Task: estimate the r2SCAN+rVV10 result for Mo2SeS3 (P3m1).
Answer: mean linear CTE at 300 K 7.5 ppm/K, mean coefficient of linear thermal expansion from 300 to 1000 K 8.1 ppm/K, fully quasi-harmonic thermal expansion coefficient at 300 K 7.9 ppm/K, mode-averaged Grüneisen parameter ⟨γ⟩ at T = 300 K 0.46, rate of pressure rise with temperature at constant volume at 300 K 0.88 MPa/K and volumetric expansion from zero-point vibrations relative to the static lattice 0.38 % of volume

Task: estimate the r2SCAN+rVV10 result for Ba<sub>3</sub>SnTeS<sub>4</sub> (Cmcm, #63).
Answer: nearest-neighbour bond length d(Sn–S) 2.35 Å, nearest-neighbour bond length d(Ba–S) 3.06 Å and nearest-neighbour bond length d(Ba–Te) 3.47 Å

Task: estimate the r2SCAN meta-GGA result for ordered In<sub>0.75</sub>Al<sub>0.25</sub>P (P-43m, #215) (remark: signs depend on the cell's orientation).
Answer: Pockels coefficient r<sub>41</sub> -1.87 pm/V

Task: estimate the r2SCAN meta-GGA result for LiTaO2 (P63/mmc).
Answer: thermal expansion coefficient along the a axis at 300 K 7.6 ppm/K, b-axis CTE at 300 K 7.6 ppm/K and c-axis CTE at 300 K 18.1 ppm/K

Task: estimate the r2SCAN meta-GGA result for Mn<sub>5</sub>B<sub>6</sub> (Cmmm, #65).
Answer: avg. on-site spring constant k of Mn 243 N/m and avg. on-site spring constant k of B 242 N/m

Experiment gives Ba2MgWO6 (Fm-3m) a volume of 13.32 Å³/atom (diffraction).
Task: estimate the r2SCAN meta-GGA result for double perovskite Ba<sub>2</sub>MgWO<sub>6</sub> (Fm-3m, #225).
Answer: volume per atom 13.3 Å³/atom

Task: estimate the r2SCAN+U and HSE06 result for CrVO3 (R-3).
Answer: frequency of the strongest IR mode 502 1/cm, integrated IR intensity (strongest peak) 2427 km/mol, total IR intensity 4686 km/mol and highest infrared-active longitudinal optical mode frequency 730 1/cm

Q: What does r2SCAN meta-GGA give for CuV(PO<sub>4</sub>)<sub>2</sub> (P2<sub>1</sub>/m, #11)?
A: The c<sub>V</sub>(298 K) is 0.636 J g⁻¹ K⁻¹.

Task: estimate the r2SCAN meta-GGA result for OsAl2 (I4/mmm) (at 300 K).
Answer: 3rd-order/2nd-order force ratio in percent for thermal displacements with classical statistics 11, percentage contribution of four-phonon processes to the scattering of heat-carrying phonons 3 and 100 × κ<sub>C</sub>/(κ<sub>P</sub> + κ<sub>C</sub>) 0.00

Q: What does r2SCAN meta-GGA give for wurtzite-derived BeSiN<sub>2</sub> (remark: signs depend on the cell's orientation)?
A: The electronic contribution to the Pockels coefficient r<sub>33</sub> is 0.09 pm/V, the electronic contribution to the Pockels coefficient r<sub>13</sub> is 0.24 pm/V, the electronic contribution to the Pockels coefficient r<sub>23</sub> is 0.23 pm/V, the electronic contribution to the Pockels coefficient r<sub>51</sub> is 0.24 pm/V and the electronic contribution to the Pockels coefficient r<sub>42</sub> is 0.22 pm/V.

Q: What does r2SCAN meta-GGA give for Hg<sub>2</sub>GeSe<sub>4</sub> (I-4, #82)?
A: The refractive index n<sub>⊥</sub> for polarisation normal to c is 3.106 and the index of refraction for c-polarized light is 2.993.

Task: estimate the r2SCAN meta-GGA result for Ba3YRhO6 (R-3c) (remark: without LO-TO splitting).
Answer: highest optical phonon frequency at Γ 546 1/cm